First-principles data

formula; space group; system; method; remark; result; experiment
monoclinic Mo3 S3 Se3 Te2 W1; Pm; -; PBE+D3(BJ); -; "direction-averaged hole mass m_h (harmonic mean) 3.167 m_0; excess enthalpy over a mechanical mixture of Pm WMo3Se6Te2 and Pm WMo3S6Te2 -2.018 meV per atom"; -
monoclinic Hf4 S10 Ti1; C2/m; two-dimensional crystal, 2-layer; LDA; -; direction-averaged hole mass m_h (harmonic mean) 0.223 m_0; -
monoclinic S3 Se1 Sn2; Cm; two-dimensional crystal, 3-layer; LDA; -; direction-averaged hole mass m_h (harmonic mean) 0.444 m_0; -
BaSrF2I2; Imma; -; LDA (VWN); doubtful; direction-averaged hole mass m_h (harmonic mean) 0.973 m_0; -
rhombohedral Bi1 Sb1 Se2 Te1; R3m; -; LDA; doubtful: the gap is so narrow that the bands may be inverted; direction-averaged hole mass m_h (harmonic mean) 0.068 m_0; -
trigonal Al2 As6 Ga3 Sc1; P31m; -; LDA; -; "direction-averaged hole mass m_h (harmonic mean) 0.266 m_0; maximum zone-centre phonon frequency ω_max of the modelled cell 357.2 cm^-1"; -
monoclinic Hf1 S1 Se1; C2/m; two-dimensional crystal, 2-layer; r2SCAN+rVV10; -; direction-averaged hole mass m_h (harmonic mean) 0.226 m_0; -
monoclinic S4 Sn1 Zr1; P2/m; -; r2SCAN+D3(BJ); doubtful: the gap is so narrow that the bands may be inverted; direction-averaged hole mass m_h (harmonic mean) 0.643 m_0; -
InGa3P4; Cm; -; GLLB-SC; -; direction-averaged hole mass m_h (harmonic mean) 0.276 m_0; -
Cu6In3AlGa2O12; P-31m; -; PBE; doubtful; direction-averaged hole mass m_h (harmonic mean) 3.149 m_0; -
tetragonal S2 Sc2 Se1; I-4m2; -; r2SCAN; -; direction-averaged hole mass m_h (harmonic mean) 1.272 m_0; -
monoclinic Cd3 Hg2 Mg1 Te8 Zn2; C2; -; PBE; -; "direction-averaged hole mass m_h (harmonic mean) 0.123 m_0; excess enthalpy over a mechanical mixture of I-4 Cd2HgZnTe4 and I-4 Mg2HgZnTe4 0.316 meV per atom"; -
cubic Al3 F12 Y1; Im-3m; -; PBE; doubtful; direction-averaged hole mass m_h (harmonic mean) 4.445 m_0; -
orthorhombic As1 O4 P1; Pnma; -; rev-vdW-DF2; -; direction-averaged hole mass m_h (harmonic mean) 4.135 m_0; -
monoclinic C1 Ge2 N8 Si3; Pm; -; LDA; -; direction-averaged hole mass m_h (harmonic mean) 1.094 m_0; -
Ge3 Pb5 Se8; -; two-dimensional crystal; r2SCAN; -; direction-averaged hole mass m_h (harmonic mean) 0.304 m_0; -
Cd2HgZn2S5; R3m; -; PBE; -; "direction-averaged hole mass m_h (harmonic mean) 0.295 m_0; VRH shear modulus G 20.59 GPa; VRH-averaged elastic modulus E 55.16 GPa; elastic modulus C11 86.68 GPa; elastic modulus C12 40.69 GPa"; -
monoclinic S1 Te1 W1; Cm; -; GLLB-SC; -; direction-averaged hole mass m_h (harmonic mean) 1.115 m_0; -
tetragonal Br1 Cs2 I1; P4/mmm; -; PBE+SOC; doubtful; direction-averaged hole mass m_h (harmonic mean) 1.119 m_0; -
monoclinic Ga2 In1 Sb3; Cm; -; r2SCAN; doubtful: the gap is so narrow that the bands may be inverted; direction-averaged hole mass m_h (harmonic mean) 0.041 m_0; -
tetragonal Ba1 Hf2 O6 Sr1; I-42m; -; PBE; doubtful; direction-averaged hole mass m_h (harmonic mean) 2.193 m_0; -
hexagonal tungsten disulfide (WS2); P6_3/mmc; -; GLLB-SC; -; direction-averaged hole mass m_h (harmonic mean) 0.660 m_0; WS2 (single layer, P63/mmc): hole mass = 0.4 m_e (monolayer, film, 110 K, ARPES)
orthorhombic Cd1 Mg1 O4 Zn2; Amm2; -; r2SCAN; -; "direction-averaged hole mass m_h (harmonic mean) 0.663 m_0; VRH shear modulus G 28.59 GPa; VRH-averaged elastic modulus E 79.35 GPa; maximum zone-centre phonon frequency ω_max of the modelled cell 590.1 cm^-1; excess enthalpy over a mechanical mixture of Cmmm MgZnO2 and Cmmm CdZnO2 17.30 meV per atom; Poisson's ratio ν_H in the Hill approximation 0.388"; -
YLuAl2O6; R32; -; PBE; -; direction-averaged hole mass m_h (harmonic mean) 0.909 m_0; -
orthorhombic Al3 As1 Ga2 Sb4; Imm2; -; PBE; -; "direction-averaged hole mass m_h (harmonic mean) 0.090 m_0; VRH shear modulus G 30.45 GPa; VRH-averaged elastic modulus E 76.00 GPa; Poisson's ratio ν_H in the Hill approximation 0.248; empirical-model Hv 4.598 GPa"; -
rhombohedral Be3 S1 Te3 Zn1; R3m; -; RPBE; -; direction-averaged hole mass m_h (harmonic mean) 0.311 m_0; -
K3Ag6Nb2PS12; I222; -; PBE; -; "direction-averaged hole mass m_h (harmonic mean) 0.561 m_0; excess enthalpy over a mechanical mixture of I-42m KAg2PS4 and I-42m KAg2NbS4 1.997 meV per atom"; -
CsKNaAlH6; F-43m; -; PBEsol; -; "direction-averaged hole mass m_h (harmonic mean) 0.956 m_0; VRH shear modulus G 20.74 GPa; VRH-averaged elastic modulus E 49.78 GPa; maximum zone-centre phonon frequency ω_max of the modelled cell 1466 cm^-1; excess enthalpy over a mechanical mixture of Fm-3m Cs2NaAlH6 and Fm-3m K2NaAlH6 8.526 meV per atom; Poisson's ratio ν_H in the Hill approximation 0.200"; -
monoclinic Al4 Ga1 In1 N6; Cm; -; PBEsol; doubtful; direction-averaged hole mass m_h (harmonic mean) 0.765 m_0; -
monoclinic Al2 As2 Ga1 In1 Sb2; Pm; -; mBJ; -; direction-averaged hole mass m_h (harmonic mean) 0.225 m_0; -
monoclinic Ge4 S1 Se5 Sn4 Te2; Pm; -; GLLB-SC; -; direction-averaged hole mass m_h (harmonic mean) 0.352 m_0; -
monoclinic Sb4 Se1 Te5; P2/m; two-dimensional crystal, 3-layer; RPBE+D3; doubtful; direction-averaged hole mass m_h (harmonic mean) 2.370 m_0; -